CuCoF₆ (P2/c) by r2SCAN+U → calculated lowest direct bandgap 1.53 eV
osarsite (OsAsS) (P2₁/c) by r²SCAN → heat of formation -0.35 eV atom⁻¹
LaAgAu (Imm2) by r²SCAN → net magnetic moment μ 0.00 μB per atom
LaGdAl₄ (F4̄3m) by r²SCAN → net magnetic moment μ 1.29 μB per atom
Ti₂RhH₂ (I4/mmm) by r2SCAN+D3 → cell volume per atom 10.0 A^3/atom
K₂VF₆ (C2/m) by r2SCAN+U → theoretical density 3.17 g cm⁻³, signed distance to the hull of all other phases (positive above) -80 meV per atom
Cs₂AgSbI₆ (P3̄m1) by HSE06 under pressure (with r2SCAN+rVV10's cells and pressures) → HSE06 band gap volume deformation potential 2.98 eV, HSE06 volume deformation potential of the minimum direct band gap 2.85 eV
LiLuIn (P6₃/mmc) by r²SCAN → heat of formation -0.37 eV atom⁻¹
CrVO₄ (Cc) by r²SCAN → largest atom-resolved magnetic moment 2.26 Bohr magnetons, net magnetization 0.59 T, energy change from FM to the most stable non-FM ordering 4 meV per magnetic atom [lab value: CrVO4 (CrVO4 type, Cmcm): ordered moment 2.1 μB (for Cr, neutron diffraction)]
Ba₂YF₇ (Immm) by HSE → calculated lowest direct bandgap 8.57 eV
Tl₂CdSnSe₄ (I4̄2m) by HSEsol → calculated bandgap 0.96 eV [lab value: band gap 1.39 eV (optical)]
AgBiO2 (C2/c) by HSE → calculated bandgap 2.55 eV
Mn₃O₅ (P1̄) by r2SCAN+U → net magnetization 0.00 T, energy change from FM to the most stable non-FM ordering -4 meV per magnetic atom
AcPt2 (I41/amd) by r²SCAN → theoretical density 13.81 g cm⁻³, signed distance to the hull of all other phases (positive above) 17 meV per atom, cohesion energy 6.07 eV atom⁻¹, N(EF) 0.44 per eV per atom
CsCr₅Se₈ (C2/m) by r²SCAN → signed distance to the hull of all other phases (positive above) 37 meV per atom
K₂MnCrS₄ (I4̄) by GGA-PBE → heat of formation -0.85 eV atom⁻¹